First-principles data

Task: estimate the PET-OMAD-S (machine-learned potential) result for Ge2SSe [R-3m].
Answer: shear modulus (Hill average) 35.05 GPa, Young's modulus (Hill average) 89.29 GPa, elastic constant C11 110.7 GPa, elastic constant C12 33.73 GPa, elastic constant C13 53.14 GPa and elastic constant C33 91.08 GPa

Q: What does PET-MAD-S 1.6 (machine-learned potential) give for Nb3WO8 [P2/m]?
A: The shear modulus (Hill average) is 81.22 GPa and the Young's modulus (Hill average) is 218.4 GPa.

Q: What does DFT-PBE give for zinc-blende ScN [F-43m]?
A: The shear modulus (Hill average) is 45.39 GPa, the Young's modulus (Hill average) is 122.9 GPa, the elastic constant C11 is 171.2 GPa, the elastic constant C12 is 123.9 GPa and the elastic constant C44 is 70.13 GPa.

Q: What does Stillinger-Weber (force field) give for Cd4HgTe5 [I-4]?
A: The shear modulus (Hill average) is 18.73 GPa, the Young's modulus (Hill average) is 49.00 GPa, the elastic constant C11 is 64.65 GPa, the elastic constant C12 is 30.13 GPa, the elastic constant C13 is 32.91 GPa and the elastic constant C33 is 61.86 GPa.

Task: estimate the DFT-PBE result for cubic gallium(III) antimonide.
Answer: shear modulus (Hill average) 28.32 GPa, Young's modulus (Hill average) 70.18 GPa, elastic constant C11 71.83 GPa, elastic constant C12 31.37 GPa, elastic constant C44 35.47 GPa and Poisson's ratio (Hill average) 0.239
Measurements on it find a shear modulus of 34.2 GPa (isotropic average of measured elastic constants), a Young's modulus of 85 GPa (polycrystal, 298 K), a C11 of 88.5 GPa (cubic, 298 K), a C12 of 40.4 GPa (single crystal, 298 K, adiabatic), a C44 of 43.3 GPa (cubic, 298 K) and a Poisson's ratio of 0.31 (zincblende).

Q: What does MACE-MPA-0 (machine-learned potential) give for ScInN2 [P3m1]?
A: The shear modulus (Hill average) is 44.62 GPa, the Young's modulus (Hill average) is 118.0 GPa, the elastic constant C11 is 187.0 GPa, the elastic constant C12 is 96.30 GPa, the elastic constant C13 is 73.37 GPa and the elastic constant C33 is 146.8 GPa.

Task: estimate the SevenNet-l3i5 (machine-learned potential) result for ScAsO4 (scandium orthoarsenate) [I-4].
Answer: shear modulus (Hill average) 11.83 GPa, Young's modulus (Hill average) 29.64 GPa, elastic constant C11 40.70 GPa, elastic constant C12 1.50 GPa, elastic constant C13 15.42 GPa and elastic constant C33 34.83 GPa

Q: What does GFN1-xTB (tight binding) give for Pb3SnSe4 [Cmmm]?
A: The shear modulus (Hill average) is 48.22 GPa, the Young's modulus (Hill average) is 124.5 GPa, the Poisson's ratio (Hill average) is 0.291, the longitudinal speed of sound in a polycrystal is 4.313 km/s, the transverse speed of sound in a polycrystal is 2.342 km/s and the elastic Debye temperature is 266.3 K.

Q: What does DFT (LDA) give for trigonal tellurium [P3_121] (remark: doubtful)?
A: The shear modulus (Hill average) is 26.35 GPa, the Young's modulus (Hill average) is 65.25 GPa and the Poisson's ratio (Hill average) is 0.238.
In the lab, it shows a shear modulus of 16.7 GPa (A8), a Young's modulus of 41.3 GPa (298 K, crystallographic direction not reported) and a Poisson's ratio of 0.33 (hexagonal).

Q: What does PET-OMat-S (machine-learned potential) give for Ta2Nb3TiC6 [Pm]?
A: The shear modulus (Hill average) is 169.2 GPa, the Young's modulus (Hill average) is 425.4 GPa, the Poisson's ratio (Hill average) is 0.257, the longitudinal speed of sound in a polycrystal is 7.411 km/s, the transverse speed of sound in a polycrystal is 4.239 km/s and the elastic Debye temperature is 627.2 K.

Task: estimate the PBE+D3(BJ) result for 2H-WSSe [P6_3mc].
Answer: shear modulus (Hill average) 47.86 GPa, Young's modulus (Hill average) 114.4 GPa, elastic constant C11 227.1 GPa, elastic constant C12 44.18 GPa and elastic constant C13 12.20 GPa

Q: What does DFT-PBEsol give for GaAl2As3 [P3m1]?
A: The shear modulus (Hill average) is 40.67 GPa and the Young's modulus (Hill average) is 102.6 GPa.